| compound | space group | system | functional | calculated energy band gap [eV] | observed |
|---|---|---|---|---|---|
| Au3AgCu2Sn2 | Pm | - | revPBE+SOC | 0.00 | - |
| monoclinic La₃Y₃Nb₂O₁₄ | Pm, monoclinic | - | PBE | 2.97 | - |
| tetragonal NaInTe₂ | I4/mcm, tetragonal | - | PBE | 0.59 | - |
| (110)-oriented tetragonal LuScP₂ surface | P4/mmm, tetragonal | 5.4 Å film | AM05 | 0.00 | - |
| Sb4SeTe5 | Cm | (010) surface, 4.2 Å film | PBE+D3(BJ) | 1.51 | - |
| β-GaS | P63/mmc | sheet, 2 layers | r²SCAN+D3(BJ)-ATM | 2.40 | GaS (beta-GaS, hexagonal layered, P63/mmc): band gap 2.44 eV (few layers, 10.3 nm, spectroscopic imaging ellipsometry) |
| Mg4SnGeSi2N8 | P1 | - | LAK | 3.74 | - |
| CuRu3 | Pm-3m | - | vdW-DF-cx | 0.00 | - |
| CsSbF6 | R-3 | (11-20) surface, 7.6 Å film | r²SCAN+D3(BJ) | 6.38 | - |
| AlN | F-43m | - | HSE06@PBE | 4.60 | band gap 5.4 eV (zincblende, 298 K) |
| orthorhombic LaScAl₂O₆ | Imm2, orthorhombic | - | PBEsol | 3.74 | - |
| orthorhombic ordered RuP₀.₅As₀.₅ | Pmn2₁, orthorhombic | - | PBE | 0.00 | - |